Simulation summary

| Formula | Space group | Theory | Result | measured |
|---|---|---|---|---|
| Pt8Ni | I4/mmm | PBEsol | lattice constant a 8.232 Å; lattice constant c 3.876 Å; density 20.48 g/cm³; mean distance to the nearest neighbour 2.698 Å | - |
| LaSO | Cmce, No. 64 | PBEsol | lattice constant a 13.15 Å; lattice constant b 5.868 Å; lattice constant c 5.863 Å; density 5.491 g/cm³; mean distance to the nearest neighbour 2.280 Å; shortest distance from O to its first shell of neighbours 2.368 Å | a = 13.215, b = 5.943, c = 5.938 Å (diffraction, on the paper's own axes) |